DFT results

tetragonal AgTaO<sub>3</sub> was studied in GGA-PBE, where its highest Γ-point phonon frequency of the simulation cell equals 846.3 cm-1.
MnS [R-3m] (-2.25% biaxial strain in the (0001) plane) was studied in GGA-PBE, where its highest Γ-point phonon frequency of the simulation cell equals 289.9 cm-1, its maximum local spin moment equals 4.105 μB, its E<sub>strained</sub> − E<sub>unstrained</sub> equals 7.883 meV/atom and its average in-plane stress (σ<sub>xx</sub> + σ<sub>yy</sub>)/2 (tensile > 0) equals -3.236 GPa. Measurements on unstrained MnS (Fm-3m) find an ordered moment of 4.54 μB (for Mn, at 4.2 K, by neutron diffraction).
Within PET-MAD-S 1.6 (machine-learned potential), simple cubic Ge is found to have a highest Γ-point phonon frequency of the simulation cell of 126.5 cm-1.
Within SevenNet-l3i5 (machine-learned potential), ordered Sn<sub>0.5</sub>Si<sub>0.5</sub>HfO<sub>4</sub> [Pmmm] is found to have a highest Γ-point phonon frequency of the simulation cell of 858.9 cm-1 and a relative energy E<sub>rel</sub> (reference: Immm ordering) of 78.79 meV/atom.
Within MACE-MPA-0 (machine-learned potential), Pb<sub>3</sub>Sn<sub>2</sub>O<sub>7</sub> [Cmcm] is found to have a highest Γ-point phonon frequency of the simulation cell of 671.8 cm-1.
Within GGA-PBEsol, α-Bi is found to have a highest Γ-point phonon frequency of the simulation cell of 97.40 cm-1.
ZnO [R-3m] (cell parameters taken from NiO) was studied in rigid-ion Morse (force field), where its highest Γ-point phonon frequency of the simulation cell equals 708.3 cm-1.
Sc<sub>2</sub>O<sub>3</sub> [C2/m] (cell parameters taken from In<sub>2</sub>O<sub>3</sub>) was studied in MACE-MPA-0 (machine-learned potential), where its highest Γ-point phonon frequency of the simulation cell equals 557.8 cm-1.
CrZrN<sub>2</sub>Cl [F222] was studied in SevenNet-l3i5 (machine-learned potential), where its highest Γ-point phonon frequency of the simulation cell equals 745.8 cm-1.
B1 CdO was studied in SevenNet-l3i5 (machine-learned potential), where its highest Γ-point phonon frequency of the simulation cell equals 402.1 cm-1.
gray As [R-3m] was studied in GGA-PBE, where its highest Γ-point phonon frequency of the simulation cell equals 244.7 cm-1.
Within PET-OMat-S (machine-learned potential), Sb [Pm-3m] is found to have a highest Γ-point phonon frequency of the simulation cell of 73.62 cm-1.